Computed values

Task: estimate the DFT (r2SCAN) result for ZrTa5 (Cmmm) (remark: doubtful).
Answer: electron-phonon coupling constant λ 1.616 and electrons' mean free path at 300 K 1.425 nm

Q: What does vdW-DF-cx give for RbScGeBr2Cl4 (C2)?
A: The calculated band gap is 2.98 eV.

Q: What does HSE12s+SOC give for Li2GeSe3 (Imm2)?
A: The volume is 23.5 Å³/atom.

Task: estimate the DFT (r2SCAN) result for ordered Sn0.375Ge0.625 (Cm) (under biaxial strain of +2% in the (001) plane).
Answer: calculated band gap 0.00 eV

Q: What does hybrid DFT (HSE06) give for TaPt3 (P4/mmm)?
A: The lowest optical phonon at the zone centre (negative if imaginary) is 78.36 cm⁻¹.

Q: What does r²SCAN+D3(BJ) give for TiSn2Se6 (C2/m)?
A: The mean distance from the Ti site to its 6 nearest neighbours is 2.595 Å.

Task: estimate the DFT (r2SCAN) result for Na2ScBiS4 (P2/m).
Answer: volume 22.1 Å³/atom

Task: estimate the DFT (r2SCAN) result for CaTlInBr3Cl (Cm) (remark: doubtful).
Answer: hole mass (harmonic mean over directions) 2.053 m_e

Q: What does DFT (PBEsol) give for LaO2 (C2/m) (remark: without LO-TO splitting)?
A: The highest zone-center phonon frequency is 864 cm-1.

Task: estimate the DFT (PBEsol) result for ZrInZn2 (P4/mmm).
Answer: lowest optical phonon at the zone centre (negative if imaginary) 107.4 cm⁻¹, resistivity from phonons at 300 K (in the basal plane) 15.12 μΩ cm, resistivity from phonons at 300 K (along c) 13.79 μΩ cm, electron-phonon coupling constant λ 0.242 and electrons' mean free path at 300 K 12.85 nm

Task: estimate the DFT (r2SCAN) result for TiNiCo4 (F-43m) (keeping the TiIrCo4 lattice) (remark: doubtful).
Answer: calculated band gap 0.00 eV

Q: What does SevenNet-0 (machine-learned potential) give for ordered Cs0.5K0.5GaPb (P4mm)?
A: The volume is 36.5 Å³/atom.

Task: estimate the r²SCAN+SOC result for Au2HPS4 (P1).
Answer: calculated band gap 2.25 eV

Q: What does DFT (PBEsol) give for InAgSSe (R-3m) (keeping the YAgSSe lattice)?
A: The density of states within about 0.2 eV of the Fermi level is 0.274 states/eV per atom.

Q: What does PET-MAD-S 1.6 (machine-learned potential) give for ordered Ga1.5Al0.5PBi (P3m1)?
A: The formation energy is -0.17 eV/atom.

Task: estimate the DFT (PBEsol) result for Li3PSe4 (I-42m).
Answer: formation energy -0.73 eV/atom

Q: What does DFT (r2SCAN) give for Co4Pd3Pt (I4/mmm)?
A: The density is 11.72 g/cm³, the mean distance to the nearest neighbour is 2.651 Å, the lattice constant a is 5.347 Å, the lattice constant c is 7.435 Å, the mean distance from Pt to its 12 nearest neighbours is 2.659 Å and the mean distance from Pd to its 12 nearest neighbours is 2.659 Å.

Q: What does DFT (LDA) give for MnTlSn (I4mm)?
A: The elastic constant C13 is 48.97 GPa, the elastic constant C33 is 62.04 GPa and the elastic constant C44 is -26.41 GPa.

Q: What does r²SCAN+SOC give for HfVGe4 (C2/m)?
A: The volume is 16.3 Å³/atom.

Task: estimate the HSE03+SOC result for BaLa (P-3m1).
Answer: calculated band gap 0.00 eV

Q: What does DFT (PBEsol) give for body-centered cubic vanadium (input structure in space group R-3m)?
A: The elastic constant C44 is 20.53 GPa, the energy relative to the bcc structure is 0.95 meV/atom, the Poisson's ratio (Hill average) is 0.416, the longitudinal speed of sound in a polycrystal is 6.123 km/s, the transverse speed of sound in a polycrystal is 2.320 km/s and the elastic Debye temperature is 333.6 K.
Experiment gives it a C44 of 42.6 GPa (bcc, 298 K), a Poisson's ratio of 0.36 (293 K), a longitudinal speed of sound of 6.02 km/s (isotropic average of ultrasonic elastic constants of Katahara et al.), a transverse speed of sound of 2805 m/s, or 2.805 km/s (bcc, polycrystal) and a Debye temperature of 380 K (bcc, calorimetric).

Q: What does DFT (PBEsol) give for InAl7N5AsP2 (Pm)?
A: The volume is 14.4 Å³/atom.

Task: estimate the DFT (PBEsol) result for Ca3Sn2O7 (Cmmm).
Answer: formation energy -2.15 eV/atom

Task: estimate the r²SCAN+D3(BJ)-ATM result for ordered Sr0.5Ca1.5SnO4 (Pm).
Answer: volume 13.4 Å³/atom